Relaxed structures from a DFT study of Co on As's site in As2Se3 (C2/m)

They can include metastable forms and reference structures, such as a clean host or a free molecule. Learned potentials proposed many of the starting structures, and made any amorphous part.

A periodic cell (As19CoSe30, charge -4), relaxed in r2SCAN+rVV10:
50
Lattice="-0.8078 0 9.4708 6.8407 -9.333 0.0162 6.8407 9.333 0.0162" pbc="T T T"
Se 11.928 -0.012 0.21
Se 5.004 -5.678 0.301
Se 5.01 5.658 0.308
As 2.803 -1.845 1.238
As 2.807 1.827 1.236
As 9.61 -3.706 1.364
As 9.623 3.645 1.389
As 9.737 0.005 1.808
Se 7.298 -7.563 2.81
Se 7.298 7.545 2.808
Se 7.046 -3.805 2.891
Se 7.169 -0.011 2.851
Se 7.038 3.787 2.892
Se 3.797 -0.016 3.131
Se 3.611 -3.739 3.228
Se 10.579 -1.847 3.198
Se 10.557 1.844 3.171
Se 3.613 3.712 3.244
As 1.609 -0.012 4.104
As 8.246 -5.678 4.183
As 8.254 5.655 4.179
As 7.691 -1.917 4.396
As 7.667 1.897 4.394
As 5.237 -1.926 5.22
As 5.218 1.891 5.216
As 11.202 -0.033 5.282
As 4.582 5.663 5.294
As 4.616 -5.659 5.35
Se 9.224 -3.776 6.283
Se 9.221 3.759 6.296
Se 9.047 -0.019 6.41
Se 2.436 -1.729 6.522
Se 2.441 1.713 6.528
Se 5.604 -7.51 6.596
Se 5.607 7.516 6.556
Se 5.768 -3.803 6.709
Se 5.751 3.767 6.693
Se 5.503 -0.019 6.846
Co 3.369 -0.011 7.938
As 3.203 -3.58 7.985
As 3.252 3.559 7.964
As 10.1 -1.863 8.303
As 10.104 1.841 8.295
Se 1.278 -0.004 9.108
Se 7.863 -5.674 9.283
Se 7.85 -1.953 9.314
Se 7.851 1.907 9.328
Se 7.847 5.67 9.264
Se 4.207 -1.723 9.464
Se 4.215 1.705 9.457

A periodic cell (As19CoSe30, charge +3, net moment 1 μB), relaxed in HSE06 with forces of up to 0.16 eV/Å left:
50
Lattice="-0.8078 0 9.4708 6.8407 -9.333 0.0162 6.8407 9.333 0.0162" pbc="T T T"
Se 5.012 -1.181 0.142
Se 5.014 1.184 0.135
Se 5.022 -5.54 0.329
Se 5.024 5.535 0.338
Se 11.939 -0.002 0.423
As 2.64 -1.757 1.262
As 2.637 1.768 1.259
As 9.582 -3.697 1.383
As 9.596 0.001 1.412
As 9.577 3.698 1.377
Se 7.188 -7.442 2.607
Se 7.181 7.44 2.618
Se 7.079 -3.709 2.678
Se 7.104 -0.002 2.717
Se 7.081 3.706 2.678
Se 3.346 0.001 3.103
Se 3.433 -3.747 3.268
Se 10.243 -1.897 3.285
Se 10.243 1.881 3.29
Se 3.427 3.743 3.265
As 8.031 -5.606 4.044
As 8.036 5.6 4.045
As 7.982 -1.884 4.066
As 1.196 -0.006 4.104
As 7.984 1.879 4.067
As 4.721 -1.935 5.286
As 4.732 1.935 5.296
As 4.895 -5.601 5.433
As 4.902 5.597 5.445
As 11.764 -0.003 5.533
Se 2.539 -1.751 6.29
Se 2.547 1.753 6.296
Se 9.493 -3.786 6.455
Se 9.541 -0.008 6.456
Se 9.49 3.778 6.451
Se 5.813 -3.704 6.659
Se 5.815 3.702 6.678
Se 5.874 -7.446 6.809
Se 5.316 -0.001 6.772
Se 5.876 7.441 6.817
Co 3.184 -0.001 7.818
As 3.256 -3.92 8.144
As 3.258 3.914 8.148
As 10.273 -1.792 8.296
As 10.274 1.786 8.294
Se 1.062 0.004 9.116
Se 7.865 -5.534 9.19
Se 7.869 5.52 9.191
Se 7.96 -1.841 9.267
Se 7.961 1.831 9.265

A periodic cell (As19CoSe30), relaxed in HSE06:
50
Lattice="-0.8078 0 9.4708 6.8407 -9.333 0.0162 6.8407 9.333 0.0162" pbc="T T T"
Se 4.978 -1.689 0.108
Se 4.979 1.689 0.106
Se 5.021 -5.564 0.327
Se 11.843 0.001 0.333
Se 5.024 5.565 0.324
As 2.763 -1.806 1.247
As 2.764 1.808 1.248
As 9.592 -3.749 1.32
As 9.589 3.753 1.322
As 9.578 0.003 1.352
Se 7.088 -7.467 2.71
Se 7.064 -3.757 2.748
Se 7.059 3.755 2.746
Se 7.085 7.467 2.709
Se 7.07 -0.002 2.753
Se 3.442 -0.003 3.235
Se 3.471 -3.724 3.285
Se 10.272 -1.877 3.253
Se 10.27 1.875 3.25
Se 3.476 3.719 3.291
As 1.192 -0.001 4.021
As 8.066 -5.635 4.083
As 8.033 -1.892 4.074
As 8.03 1.889 4.072
As 8.063 5.632 4.08
As 4.768 -5.604 5.394
As 4.774 -1.89 5.377
As 4.773 1.888 5.374
As 4.764 5.603 5.389
As 11.626 -0.001 5.454
Se 9.406 -3.732 6.338
Se 9.408 3.732 6.338
Se 2.624 -1.729 6.449
Se 9.425 0.001 6.395
Se 2.624 1.726 6.449
Se 5.772 -3.728 6.715
Se 5.771 3.727 6.709
Se 5.755 -7.464 6.759
Se 5.754 7.463 6.755
Se 5.485 -0.002 6.878
Co 3.382 -0.001 8.007
As 3.365 -3.702 8.161
As 10.197 -1.878 8.192
As 10.195 1.876 8.193
As 3.367 3.699 8.159
Se 1.249 0 9.114
Se 7.922 -5.632 9.2
Se 7.914 -1.892 9.242
Se 7.912 1.885 9.241
Se 7.92 5.628 9.198

A periodic cell (As19CoSe30, charge -2), relaxed in HSE06:
50
Lattice="-0.8078 0 9.4708 6.8407 -9.333 0.0162 6.8407 9.333 0.0162" pbc="T T T"
Se 4.998 1.702 0.053
Se 11.827 0.019 0.292
Se 5.006 5.518 0.308
Se 4.996 -5.689 0.394
As 2.771 1.835 1.156
As 2.813 -1.823 1.28
As 9.563 3.756 1.261
As 9.675 -3.586 1.485
As 9.59 -0.129 1.577
Se 7.261 7.508 2.708
Se 7.177 -7.473 2.826
Se 7.033 -3.774 2.911
Se 7.081 -0.028 2.853
Se 7.077 3.765 2.874
Se 10.493 -1.884 3.047
Se 3.558 -3.748 3.202
Se 3.614 -0.016 3.173
Se 10.272 1.802 3.347
Se 3.53 3.722 3.408
As 1.403 -0.013 4.051
As 8.214 5.657 4.122
As 8.12 -5.638 4.224
As 8.063 1.935 4.205
As 7.564 -1.876 4.391
As 5.152 -1.889 5.208
As 4.709 -5.611 5.337
As 4.777 1.926 5.298
As 4.663 5.6 5.416
As 11.461 -0.003 5.475
Se 9.333 3.754 6.227
Se 9.311 -3.75 6.38
Se 2.651 1.691 6.362
Se 9.276 -0.042 6.471
Se 2.424 -1.73 6.592
Se 5.698 -7.484 6.682
Se 5.764 -3.759 6.686
Se 5.758 3.767 6.667
Se 5.495 -0.033 6.82
Se 5.652 7.488 6.786
As 3.246 -3.512 7.988
Co 3.373 -0.012 7.963
As 10.13 -1.82 8.202
As 3.298 3.731 8.184
As 10.132 1.898 8.348
Se 7.881 -5.757 9.132
Se 1.278 -0.001 9.125
Se 7.853 1.948 9.234
Se 7.884 5.616 9.269
Se 7.867 -1.92 9.351
Se 4.192 -1.698 9.479

A periodic cell (As19CoSe30, charge -3, net moment 3 μB), relaxed in HSE06:
50
Lattice="-0.8078 0 9.4708 6.8407 -9.333 0.0162 6.8407 9.333 0.0162" pbc="T T T"
Se 5.015 -1.826 0.135
Se 5.032 1.815 0.162
Se 11.815 -0.005 0.338
Se 4.999 5.558 0.318
Se 5.02 -5.695 0.369
As 2.77 1.839 1.164
As 2.812 -1.816 1.292
As 9.588 3.72 1.268
As 9.632 -3.596 1.49
As 9.584 -0.146 1.516
Se 6.997 -0.011 2.747
Se 7.015 -3.796 2.794
Se 7.196 -7.484 2.901
Se 7.121 3.759 2.881
Se 7.262 7.479 2.899
Se 10.39 -1.885 3.043
Se 3.663 0.007 3.197
Se 3.613 -3.763 3.297
Se 10.265 1.751 3.32
Se 3.522 3.809 3.33
As 1.463 0 4.14
As 8.024 1.881 4.13
As 8.143 -5.604 4.209
As 7.351 -1.882 4.276
As 8.286 5.657 4.28
As 4.964 -1.873 5.096
As 4.727 -5.609 5.326
As 4.825 1.923 5.294
As 4.713 5.618 5.443
As 11.533 -0.003 5.502
Se 2.646 1.822 6.238
Se 9.371 3.683 6.238
Se 9.355 -3.715 6.384
Se 9.337 -0.037 6.439
Se 2.296 -1.831 6.513
Se 5.719 -3.708 6.621
Se 5.742 -7.492 6.725
Se 5.632 -0.005 6.66
Se 5.799 3.778 6.683
Se 5.676 7.478 6.833
As 3.22 -3.505 7.985
Co 3.377 -0.004 7.959
As 10.109 -1.846 8.179
As 3.35 3.739 8.228
As 10.175 1.876 8.334
Se 7.899 -5.785 9.11
Se 7.871 1.987 9.21
Se 7.843 -1.904 9.278
Se 1.123 -0.027 9.27
Se 7.884 5.617 9.311

A periodic cell (As19CoSe30, charge +4), relaxed in HSE06:
50
Lattice="-0.8078 0 9.4708 6.8407 -9.333 0.0162 6.8407 9.333 0.0162" pbc="T T T"
Se 5.025 -1.172 0.15
Se 5.027 1.169 0.147
Se 5.013 -5.541 0.322
Se 5.016 5.53 0.334
Se 11.929 -0.004 0.418
As 2.649 -1.777 1.279
As 2.636 1.792 1.274
As 9.58 -3.685 1.368
As 9.578 -0.001 1.4
As 9.574 3.68 1.367
Se 7.232 -7.434 2.578
Se 7.232 7.436 2.592
Se 7.073 -3.703 2.665
Se 7.092 -0.001 2.705
Se 7.075 3.701 2.667
Se 3.348 0.006 3.074
Se 10.232 -1.92 3.247
Se 10.237 1.902 3.243
Se 3.412 -3.761 3.26
Se 3.398 3.76 3.254
As 8.008 -5.582 4.037
As 7.978 1.875 4.049
As 8.022 5.578 4.038
As 7.972 -1.878 4.052
As 1.221 -0.006 4.124
As 4.74 -1.925 5.301
As 4.752 1.929 5.32
As 4.909 -5.603 5.464
As 4.919 5.6 5.474
As 11.79 -0.004 5.565
Se 2.544 -1.732 6.281
Se 2.552 1.74 6.293
Se 9.491 -3.78 6.441
Se 9.549 -0.011 6.448
Se 9.484 3.769 6.44
Se 5.803 -3.702 6.696
Se 5.804 3.705 6.723
Se 5.881 -7.447 6.846
Se 5.332 -0.001 6.785
Se 5.882 7.441 6.854
Co 3.198 0.001 7.827
As 3.235 -3.932 8.132
As 3.236 3.922 8.135
As 10.269 -1.788 8.289
As 10.275 1.78 8.288
Se 7.844 -5.543 9.195
Se 1.077 0.002 9.151
Se 7.854 5.538 9.2
Se 7.948 -1.844 9.254
Se 7.953 1.832 9.254

A periodic cell (As19CoSe30, charge -4), relaxed in HSE06:
50
Lattice="-0.8078 0 9.4708 6.8407 -9.333 0.0162 6.8407 9.333 0.0162" pbc="T T T"
Se 4.922 5.662 0.272
Se 5.113 -5.829 0.425
Se 5.258 -1.774 0.38
Se 11.712 -0.112 0.385
Se 5.104 2.1 0.651
As 9.431 0.005 1.148
As 2.87 -1.839 1.224
As 2.827 1.661 1.285
As 9.741 3.757 1.388
As 9.232 -3.79 1.508
Se 7.006 -3.614 2.628
Se 7.108 3.763 2.656
Se 7.052 -7.554 2.791
Se 6.927 0.097 2.774
Se 7.232 7.377 2.752
Se 3.601 -3.841 3.162
Se 10.071 -1.848 3.151
Se 3.581 0.006 3.186
Se 10.206 1.798 3.189
Se 3.282 3.779 3.175
As 7.87 -1.818 4.044
As 8.181 5.505 4.018
As 8.001 1.903 4.058
As 1.381 -0.132 4.165
As 8.028 -5.955 4.282
As 4.673 2.058 5.33
As 4.916 -5.644 5.445
As 11.64 -0.024 5.381
As 4.734 5.706 5.358
Se 2.399 -1.848 5.893
As 4.833 -1.699 5.983
Se 2.359 1.978 5.999
Se 9.418 0 6.186
Se 9.383 -3.71 6.301
Se 9.534 3.713 6.367
Se 5.745 3.873 6.601
Se 5.852 -7.593 6.702
Se 5.774 7.476 6.718
Se 5.99 -4.028 6.783
Se 5.253 0.553 7.093
Co 3.56 -1.112 7.79
As 10.045 -1.933 8.121
As 3.565 -3.374 8.242
As 10.2 1.963 8.197
As 3.363 3.737 8.501
Se 7.774 -1.834 9.027
Se 1.608 -0.128 8.953
Se 7.924 1.942 9.075
Se 7.867 -5.689 9.234
Se 8.09 5.657 9.211

A periodic cell (As19CoSe30, charge +1, net moment 5 μB), relaxed in HSE06:
50
Lattice="-0.8078 0 9.4708 6.8407 -9.333 0.0162 6.8407 9.333 0.0162" pbc="T T T"
Se 5.026 -1.853 0.24
Se 5.029 1.858 0.235
Se 4.993 -5.626 0.294
Se 11.815 -0.009 0.318
Se 4.989 5.624 0.281
As 9.543 -3.729 1.306
As 2.787 -1.844 1.276
As 9.53 0.001 1.312
As 2.792 1.848 1.271
As 9.551 3.735 1.318
Se 7.134 -7.478 2.744
Se 7.056 -3.782 2.699
Se 7.033 -0.003 2.686
Se 7.057 3.778 2.7
Se 7.123 7.471 2.751
Se 3.431 -3.724 3.2
Se 10.211 -1.886 3.18
Se 3.472 0 3.212
Se 10.211 1.877 3.179
Se 3.431 3.711 3.177
As 7.97 -1.892 4.018
As 7.968 1.884 4.016
As 8.056 -5.624 4.098
As 1.239 -0.005 4.07
As 8.052 5.616 4.103
As 4.831 -1.872 5.436
As 4.845 1.872 5.431
As 4.827 -5.585 5.451
As 11.677 0.003 5.454
As 4.838 5.593 5.455
Se 9.454 -3.725 6.304
Se 9.447 0.001 6.295
Se 2.636 1.826 6.331
Se 9.45 3.724 6.324
Se 2.629 -1.831 6.358
Se 5.786 -7.47 6.785
Se 5.786 -3.733 6.808
Se 5.646 0.001 6.848
Se 5.788 3.732 6.816
Se 5.784 7.477 6.793
Co 3.366 0.005 8.107
As 3.361 -3.706 8.179
As 10.159 -1.863 8.172
As 10.166 1.867 8.18
As 3.366 3.71 8.166
Se 7.891 -5.692 9.221
Se 7.867 -1.891 9.195
Se 7.872 1.886 9.203
Se 7.895 5.68 9.216
Se 1.099 0.006 9.268

A periodic cell (As19CoSe30, charge +1, net moment 1 μB), relaxed in HSE06:
50
Lattice="-0.8078 0 9.4708 6.8407 -9.333 0.0162 6.8407 9.333 0.0162" pbc="T T T"
Se 4.981 -1.68 0.104
Se 4.982 1.681 0.101
Se 5.02 -5.544 0.315
Se 11.853 0 0.325
Se 5.023 5.547 0.31
As 9.592 -3.749 1.332
As 2.766 -1.806 1.26
As 2.767 1.808 1.261
As 9.589 3.752 1.333
As 9.573 0.001 1.35
Se 7.092 -7.468 2.669
Se 7.067 -3.753 2.708
Se 7.061 -0.001 2.722
Se 7.062 3.75 2.706
Se 7.089 7.466 2.667
Se 3.416 -0.005 3.231
Se 10.252 1.873 3.249
Se 3.452 -3.721 3.285
Se 10.255 -1.873 3.254
Se 3.456 3.717 3.292
As 1.155 -0.003 4.005
As 8.04 -5.634 4.062
As 8.007 -1.889 4.056
As 8.004 1.886 4.054
As 8.037 5.631 4.057
As 4.79 -5.605 5.407
As 4.795 -1.888 5.389
As 4.796 1.886 5.387
As 4.784 5.604 5.4
As 11.654 0.001 5.463
Se 9.428 -3.751 6.356
Se 9.448 0.002 6.407
Se 2.637 1.723 6.449
Se 9.431 3.752 6.357
Se 2.636 -1.727 6.451
Se 5.77 -3.73 6.739
Se 5.768 3.73 6.734
Se 5.77 -7.463 6.778
Se 5.767 7.463 6.775
Se 5.492 -0.002 6.894
Co 3.375 -0.001 8.007
As 3.357 -3.7 8.166
As 10.199 -1.877 8.197
As 10.199 1.875 8.199
As 3.359 3.698 8.165
Se 1.25 0 9.124
Se 7.923 -5.631 9.213
Se 7.921 5.626 9.209
Se 7.912 -1.896 9.251
Se 7.912 1.886 9.25

A periodic cell (As19CoSe30, net moment 2 μB), relaxed in HSE06:
50
Lattice="-0.8078 0 9.4708 6.8407 -9.333 0.0162 6.8407 9.333 0.0162" pbc="T T T"
Se 5.028 -1.841 0.2
Se 5.032 1.85 0.208
Se 5.012 -5.591 0.289
Se 5.014 5.605 0.293
Se 11.852 0.004 0.353
As 9.555 -3.739 1.318
As 2.782 -1.838 1.276
As 9.586 0.004 1.309
As 2.778 1.838 1.289
As 9.555 3.741 1.312
Se 7.05 -0.006 2.649
Se 7.072 -3.756 2.696
Se 7.067 3.75 2.696
Se 7.15 -7.469 2.787
Se 7.153 7.467 2.784
Se 10.233 -1.84 3.188
Se 10.229 1.831 3.18
Se 3.468 -3.809 3.292
Se 3.506 -0.002 3.277
Se 3.469 3.798 3.296
As 7.99 -1.867 4.009
As 7.982 1.865 4.007
As 8.071 -5.603 4.124
As 1.277 -0.003 4.122
As 8.072 5.602 4.123
As 4.725 -1.886 5.346
As 4.73 1.887 5.349
As 4.806 -5.605 5.414
As 4.815 5.604 5.417
As 11.667 -0.002 5.467
Se 9.445 -3.654 6.328
Se 2.549 -1.859 6.317
Se 2.554 1.865 6.325
Se 9.438 3.657 6.322
Se 9.448 0 6.359
Se 5.758 -3.725 6.731
Se 5.763 3.727 6.737
Se 5.778 -7.482 6.796
Se 5.538 -0.003 6.785
Se 5.774 7.484 6.8
Co 3.344 0.005 8.059
As 3.389 -3.695 8.186
As 10.175 -1.89 8.17
As 10.185 1.883 8.172
As 3.386 3.694 8.198
Se 7.908 -5.672 9.237
Se 7.891 -1.912 9.187
Se 7.892 1.891 9.19
Se 7.909 5.665 9.231
Se 1.114 -0.005 9.278

A periodic cell (As19CoSe30, charge -2, net moment 2 μB), relaxed in HSE06:
50
Lattice="-0.8078 0 9.4708 6.8407 -9.333 0.0162 6.8407 9.333 0.0162" pbc="T T T"
Se 4.992 -1.84 0.199
Se 5.01 1.83 0.222
Se 4.969 -5.595 0.308
Se 4.992 5.617 0.331
Se 11.776 0.017 0.353
As 2.748 -1.785 1.23
As 2.764 1.787 1.235
As 9.575 -3.779 1.348
As 9.49 0.002 1.307
As 9.536 3.781 1.366
Se 7.018 -0.006 2.736
Se 7.137 -7.462 2.835
Se 7.073 -3.784 2.771
Se 7.089 3.783 2.79
Se 7.145 7.482 2.862
Se 3.502 -3.784 3.238
Se 10.225 -1.849 3.192
Se 3.527 0.01 3.207
Se 10.227 1.845 3.186
Se 3.493 3.788 3.25
As 7.994 -1.886 4.057
As 1.311 0.009 4.12
As 8.003 1.892 4.067
As 8.128 -5.626 4.168
As 8.166 5.656 4.213
As 4.815 -1.885 5.319
As 4.83 1.879 5.33
As 4.765 -5.616 5.4
As 4.788 5.61 5.401
As 11.639 -0.004 5.475
Se 2.621 -1.846 6.24
Se 9.428 -3.697 6.312
Se 9.419 -0.009 6.335
Se 2.649 1.848 6.3
Se 9.395 3.686 6.284
Se 5.77 -3.743 6.707
Se 5.807 3.736 6.695
Se 5.758 -7.474 6.781
Se 5.582 -0.013 6.753
Se 5.782 7.473 6.775
Co 3.392 -0.005 8.022
As 3.364 -3.67 8.208
As 10.137 -1.898 8.2
As 10.119 1.87 8.207
As 3.385 3.633 8.189
Se 7.923 -5.663 9.171
Se 7.861 -1.902 9.18
Se 1.119 0.001 9.209
Se 7.839 1.888 9.191
Se 7.889 5.659 9.199

A periodic cell (As19CoSe30, charge -2, net moment 2 μB), relaxed in HSE06:
50
Lattice="-0.8078 0 9.4708 6.8407 -9.333 0.0162 6.8407 9.333 0.0162" pbc="T T T"
Se 5.009 -1.842 0.211
Se 5.019 1.83 0.223
Se 4.965 -5.598 0.325
Se 4.979 5.612 0.34
Se 11.758 0.014 0.369
As 2.755 -1.805 1.242
As 2.765 1.802 1.249
As 9.481 0.001 1.296
As 9.563 -3.765 1.359
As 9.544 3.768 1.366
Se 7.042 -3.797 2.719
Se 6.991 -0.003 2.724
Se 7.048 3.798 2.735
Se 7.13 -7.469 2.762
Se 7.131 7.475 2.778
Se 3.461 -3.789 3.217
Se 10.179 -1.852 3.184
Se 3.5 0.006 3.209
Se 10.18 1.847 3.182
Se 3.455 3.793 3.222
As 7.94 -1.887 4.012
As 7.946 1.888 4.021
As 8.069 -5.613 4.077
As 1.275 0.004 4.055
As 8.084 5.622 4.095
As 4.859 -1.9 5.422
As 4.877 1.895 5.424
As 4.833 -5.635 5.469
As 11.71 0 5.506
As 4.855 5.631 5.465
Se 9.468 -3.693 6.32
Se 2.651 -1.839 6.299
Se 9.468 -0.005 6.323
Se 2.67 1.852 6.323
Se 9.445 3.689 6.303
Se 5.788 -7.482 6.813
Se 5.788 -3.755 6.767
Se 5.664 -0.005 6.784
Se 5.819 3.752 6.754
Se 5.803 7.481 6.804
Co 3.389 -0.003 8.043
As 3.357 -3.704 8.203
As 10.13 -1.889 8.191
As 10.118 1.863 8.193
As 3.371 3.68 8.195
Se 7.918 -5.663 9.175
Se 7.863 -1.897 9.157
Se 1.108 0.001 9.212
Se 7.85 1.888 9.166
Se 7.894 5.66 9.194

A periodic cell (As19CoSe30, charge -3, net moment 1 μB), relaxed in HSE06:
50
Lattice="-0.8078 0 9.4708 6.8407 -9.333 0.0162 6.8407 9.333 0.0162" pbc="T T T"
Se 4.966 -1.723 0.028
Se 5.09 1.911 0.203
Se 4.949 -5.493 0.292
Se 11.824 0.031 0.31
Se 5.045 5.737 0.369
As 2.746 -1.815 1.116
As 9.611 -3.711 1.234
As 2.877 1.869 1.283
As 9.575 0.145 1.507
As 9.534 3.61 1.542
Se 7.244 -7.447 2.786
Se 7.101 -3.751 2.846
Se 7.023 -0.037 2.753
Se 7.028 3.725 2.829
Se 7.193 7.54 2.905
Se 10.39 1.898 3.03
Se 3.657 0.026 3.167
Se 3.523 -3.79 3.297
Se 10.274 -1.755 3.337
Se 3.578 3.78 3.257
As 8.044 -1.886 4.147
As 1.449 0.062 4.098
As 8.215 -5.626 4.157
As 7.401 1.843 4.296
As 8.199 5.72 4.289
As 4.984 1.869 5.117
As 4.763 -1.933 5.239
As 4.723 5.608 5.319
As 4.676 -5.622 5.42
As 11.521 0.02 5.476
Se 2.555 -1.858 6.108
Se 9.387 -3.701 6.255
Se 9.338 0.043 6.436
Se 9.307 3.715 6.35
Se 2.402 1.758 6.617
Se 5.749 3.706 6.622
Se 5.728 -3.763 6.658
Se 5.441 -0.011 6.734
Se 5.745 7.505 6.69
Se 5.673 -7.449 6.804
Co 3.363 0.014 7.971
As 3.314 3.509 8.018
As 3.269 -3.764 8.185
As 10.111 1.859 8.22
As 10.176 -1.869 8.294
Se 7.837 5.783 9.111
Se 7.883 -1.965 9.177
Se 1.262 0.052 9.156
Se 7.932 -5.588 9.279
Se 7.831 1.88 9.288

A periodic cell (As19CoSe30, charge -3, net moment 3 μB), relaxed in HSE06:
50
Lattice="-0.8078 0 9.4708 6.8407 -9.333 0.0162 6.8407 9.333 0.0162" pbc="T T T"
Se 5.027 1.856 0.1
Se 5.026 -1.815 0.155
Se 4.964 -5.542 0.309
Se 11.815 0.029 0.317
Se 5.044 5.705 0.345
As 2.763 -1.823 1.173
As 2.812 1.839 1.233
As 9.61 -3.723 1.255
As 9.592 0.159 1.487
As 9.609 3.599 1.465
Se 6.998 0.011 2.737
Se 6.995 3.806 2.796
Se 7.269 -7.451 2.883
Se 7.139 -3.74 2.857
Se 7.198 7.509 2.876
Se 10.376 1.9 3.023
Se 3.673 0 3.195
Se 3.497 -3.796 3.313
Se 10.278 -1.732 3.312
Se 3.623 3.779 3.294
As 8.034 -1.855 4.117
As 1.475 0.024 4.135
As 8.277 -5.621 4.249
As 8.117 5.61 4.181
As 7.351 1.881 4.27
As 4.956 1.859 5.095
As 4.79 -1.912 5.289
As 4.713 5.609 5.279
As 4.692 -5.602 5.434
As 11.541 0.02 5.491
Se 9.377 -3.663 6.223
Se 2.612 -1.821 6.234
Se 9.337 0.049 6.42
Se 9.326 3.722 6.369
Se 2.296 1.844 6.505
Se 5.692 3.713 6.613
Se 5.762 -3.772 6.682
Se 5.632 -0.001 6.662
Se 5.749 7.512 6.689
Se 5.651 -7.439 6.839
Co 3.366 -0.004 7.949
As 3.251 3.526 7.938
As 10.093 1.857 8.146
As 3.317 -3.729 8.23
As 10.196 -1.87 8.318
Se 7.873 5.804 9.12
Se 7.892 -1.991 9.191
Se 7.894 -5.603 9.3
Se 1.114 0.039 9.255
Se 7.824 1.907 9.268

A periodic cell (As19CoSe30, charge -1, net moment 1 μB), relaxed in HSE06:
50
Lattice="-0.8078 0 9.4708 6.8407 -9.333 0.0162 6.8407 9.333 0.0162" pbc="T T T"
Se 4.97 1.746 0.09
Se 5.033 -5.639 0.343
Se 5.076 -1.897 0.31
Se 11.822 -0.027 0.347
Se 4.986 5.548 0.295
As 2.762 1.792 1.208
As 9.568 -3.783 1.333
As 2.827 -1.843 1.291
As 9.547 -0.021 1.318
As 9.598 3.733 1.326
Se 7.047 0.002 2.739
Se 7.075 3.758 2.743
Se 7.133 -7.487 2.793
Se 7.079 -3.78 2.751
Se 7.125 7.458 2.758
Se 10.245 -1.87 3.191
Se 3.498 -0.016 3.229
Se 10.247 1.845 3.248
Se 3.496 3.765 3.234
Se 3.463 -3.764 3.309
As 8.012 -1.911 4.054
As 1.261 -0.015 4.07
As 8.012 1.872 4.068
As 8.065 5.613 4.116
As 8.133 -5.647 4.155
As 4.754 1.905 5.307
As 4.783 -5.588 5.402
As 4.801 -1.878 5.384
As 4.758 5.615 5.383
As 11.642 0 5.46
Se 2.569 1.881 6.237
Se 9.391 -3.692 6.302
Se 9.434 -0.003 6.366
Se 9.439 3.712 6.354
Se 2.665 -1.781 6.467
Se 5.812 -3.722 6.727
Se 5.738 3.737 6.7
Se 5.774 -7.472 6.763
Se 5.483 0.029 6.837
Se 5.758 7.459 6.77
Co 3.39 -0.02 8.036
As 3.322 3.687 8.128
As 3.433 -3.685 8.246
As 10.163 -1.875 8.203
As 10.178 1.887 8.189
Se 7.881 -5.667 9.184
Se 7.876 -1.881 9.207
Se 1.244 -0.038 9.165
Se 7.896 1.909 9.207
Se 7.957 5.625 9.217

A periodic cell (As19CoSe30, charge -1, net moment 3 μB), relaxed in HSE06:
50
Lattice="-0.8078 0 9.4708 6.8407 -9.333 0.0162 6.8407 9.333 0.0162" pbc="T T T"
Se 5.059 -1.833 0.232
Se 5.022 1.833 0.192
Se 5.018 -5.614 0.327
Se 4.986 5.583 0.311
Se 11.81 -0.029 0.353
As 2.76 1.798 1.229
As 9.561 -3.759 1.35
As 2.791 -1.807 1.267
As 9.54 -0.018 1.307
As 9.586 3.733 1.331
Se 7.028 -0.003 2.73
Se 7.079 3.751 2.736
Se 7.138 -7.488 2.807
Se 7.067 -3.768 2.757
Se 7.145 7.448 2.78
Se 10.233 -1.864 3.192
Se 10.246 1.838 3.216
Se 3.488 -3.782 3.285
Se 3.508 -0.012 3.252
Se 3.484 3.768 3.254
As 8.111 -5.623 4.143
As 8.003 -1.888 4.06
As 1.276 -0.017 4.099
As 8.012 1.864 4.057
As 8.095 5.595 4.126
As 4.791 -5.612 5.397
As 4.779 -1.887 5.356
As 4.771 1.866 5.356
As 4.768 5.606 5.394
As 11.661 -0.003 5.46
Se 9.404 -3.701 6.304
Se 2.607 -1.853 6.35
Se 9.443 0.001 6.345
Se 2.587 1.827 6.308
Se 9.44 3.695 6.346
Se 5.796 -3.739 6.702
Se 5.755 3.733 6.712
Se 5.79 -7.485 6.767
Se 5.622 -0.002 6.764
Se 5.769 7.463 6.773
Co 3.38 -0.019 8.052
As 3.403 -3.678 8.207
As 10.159 -1.87 8.192
As 10.174 1.887 8.177
As 3.361 3.687 8.185
Se 7.896 -5.674 9.209
Se 7.876 -1.887 9.194
Se 1.105 -0.02 9.222
Se 7.896 1.898 9.186
Se 7.942 5.643 9.21

A periodic cell (As19CoSe30, charge -4), relaxed in HSE06:
50
Lattice="-0.8078 0 9.4708 6.8407 -9.333 0.0162 6.8407 9.333 0.0162" pbc="T T T"
Se 11.891 -0.011 0.196
Se 4.994 -5.719 0.306
Se 5.005 5.695 0.315
As 2.826 -1.846 1.218
As 2.836 1.823 1.22
As 9.633 -3.673 1.348
As 9.64 3.606 1.377
As 9.733 -0.011 1.858
Se 7.345 -7.559 2.79
Se 7.333 7.545 2.794
Se 7.054 -3.81 2.93
Se 7.187 -0.011 2.907
Se 7.045 3.79 2.932
Se 3.824 -0.013 3.116
Se 3.612 -3.747 3.229
Se 10.543 -1.833 3.202
Se 10.523 1.829 3.181
Se 3.613 3.721 3.244
As 1.631 -0.012 4.047
As 8.27 -5.659 4.181
As 8.279 5.641 4.176
As 7.675 -1.931 4.421
As 7.649 1.911 4.42
As 5.23 -1.927 5.203
As 5.207 1.893 5.197
As 11.181 -0.027 5.342
As 4.587 5.624 5.32
As 4.606 -5.637 5.351
Se 9.238 -3.795 6.274
Se 9.236 3.783 6.282
Se 9.041 -0.02 6.427
Se 2.423 -1.723 6.526
Se 2.424 1.71 6.534
Se 5.572 -7.505 6.593
Se 5.575 7.506 6.565
Se 5.763 -3.802 6.676
Se 5.745 3.772 6.665
Se 5.501 -0.015 6.801
Co 3.36 -0.009 7.94
As 3.184 -3.532 7.962
As 3.222 3.514 7.952
As 10.083 -1.855 8.327
As 10.082 1.832 8.318
Se 1.294 -0.003 9.129
Se 7.901 -5.686 9.29
Se 7.843 -1.987 9.304
Se 7.84 1.947 9.311
Se 7.884 5.687 9.271
Se 4.207 -1.719 9.439
Se 4.218 1.704 9.431
